Simulation summary

## AlN, (10-10) surface, 10.8 Å film
PBE+D3 results
electron affinity (EA): 2.85 eV
expt.: AlN (P63mc): electron affinity = 1.9 eV

## Ru₃NbTi₂ (Cmmm)
PBEsol results
atomic volume: 14.6 A^3/atom

## AuSn2Sb2 (Aea2)
r2SCAN+SOC results
remark: doubtful
electronic density of states near the Fermi level (within about 0.2 eV): 0.467 states/eV per atom

## PdK₂Cl₄ (P4/mmm), K-site Ba, under +0.75% of biaxial strain in the (001) plane, 1 in 8
LAK results
remark: doubtful
net magnetic moment of the simulation cell (spin only): 1 Bohr magnetons

## Si₃N₄, (0001) film, about 7 Å thick
PBEsol results
lattice constant a: 7.648 angstrom
mean nearest-neighbour distance: 1.682 angstrom
thickness between the outermost atoms: 6.374 angstrom

## hexagonal WSi₂, (0001) surface, 8.8 Å film
r2SCAN results
vacuum work function: 4.19 eV
expt.: WSi2 (I4/mmm): work function = 4.7 eV (300 K)

## L12 Ni₃Pt, (111) surface, 4.2 Å film
PBE results
electronic density of states near the Fermi level (within about 0.2 eV): 1.658 states/eV per atom
degree of spin polarisation around EF: -78.25 %
maximum atom-resolved spin moment: 0.794 Bohr magnetons

## Sn₂PbO₃ (P2₁/m), sheet, 1 layer
HSE06@PBE results
VBM depth below vacuum: 5.60 eV

## SnGe₃ (P1)
HSE06 results
calculated energy of the lowest unoccupied state relative to the highest occupied state: 0.025 eV

## InAuSb2 (R3m)
PBE results
lattice constant a: 4.523 angstrom
cell length c: 22.40 angstrom

## Ge₃SSeTe (Cm), (010) surface, 8.0 Å film
PBE results
mean nearest-neighbour distance: 2.553 angstrom
vertical distance between the film's topmost and bottommost nuclei: 6.677 angstrom
shortest interatomic distance: 2.342 angstrom

## ZrHfSe₂Te₂ (P3m1)
LDA results
remark: doubtful: it includes the strain energy of another functional's geometry
formation energy from the elements: -1.07 eV/atom

## NbHf₂TiSi₄ (Pmmm)
r2SCAN results
atomic volume: 16.2 A^3/atom

## LiInTe2 (P3m1)
PBE+D3(BJ) results
remark: doubtful: it includes the strain energy of another functional's geometry
formation energy from the elements: -0.51 eV/atom

## TiSi (Cmmm), neutral Si on the Ti site, 32-atom cell
PBE results
electronic density of states near the Fermi level (within about 0.4 eV): 0.624 states/eV per atom

## Mo₃WS₈ (Cm)
PBEsol0 results
calculated widest gap in the density of states around EF: 2.000 eV
calculated energy of the lowest unoccupied state relative to the highest occupied state: 2.000 eV

## AlInGaN₃ (C2/m)
LDA results
calculated minimum direct band gap: 1.305 eV

## Sn₃SrBa₂O₉ (P-3m1)
rigid-ion Morse (force field) results
transverse wave speed cT in a polycrystalline solid: 3.651 km s⁻¹
θD from the mean sound velocity: 502.5 K

## TiLi₈O₆ (P6₃cm)
PBEsol results
lattice constant a: 5.524 angstrom
cell length c: 10.75 angstrom

## AlGaAsSb (R3m), (11-20) surface, 8.4 Å film
HSE06@PBE results
calculated minimum direct band gap: 1.629 eV

## LiH₂N (C2), N-site C, 1 in 8
PBEsol results
net magnetic moment of the simulation cell (spin only): 1 Bohr magnetons

## InBiMnTe₄ (R3m), sheet, 1 layer
PBE+D3(BJ) results
formation energy from the elements: -0.14 eV/atom

## AlCu (P4/mmm)
PBEsol results
atomic volume: 13.0 A^3/atom
expt.: AlCu (C2/m): volume = 14.03 Å³/atom (diffraction)

## Ni₂PtCoSi₄ (P2₁/m), (100) surface, 7.7 Å film
optB86b-vdW results
electronic density of states near the Fermi level (within about 0.2 eV): 0.452 states/eV per atom

## RuNi (P4/mmm), (110) surface, 10.9 Å film
RPBE results
calculated band gap Eg: 0.00 eV

## PbSnI4 (P2/m), sheet, 3 layers
PBEsol+D3 results
VBM depth below vacuum: 5.90 eV

## chalcopyrite MgSnAs2 (I-42d), In substituting for Sn, 1 in 8
PBE results
lattice constant a: 6.128 angstrom
cell length c: 12.18 angstrom
average of the 4 shortest interatomic distances from the doping site: 2.666 angstrom
ΔV/V (per-atom volumes): -0.014 %

## MnSeO₃ (Pnma), (100) surface, 9.0 Å film
PBEsol results
remark: not the ground state
electron affinity (EA): 4.46 eV

## HfZr (R-3m)
rVV10 results
electronic density of states near the Fermi level (within about 0.4 eV): 1.516 states/eV per atom

## Be₃HgCdSe₅ (Imm2), neutral Se vacancy (site 5 of 5), 50-atom cell, from the pure elements
MACE-MPA-0 (machine-learned potential) results
E_form: 1.53 eV

## rock-salt ScSb (Fm-3m), (001) surface, 5.9 Å film
PBEsol results
vacuum work function: 4.28 eV

## InScN₂ (R-3m)
PBE results
directionally averaged hole effective mass (harmonic mean): 0.412 mₑ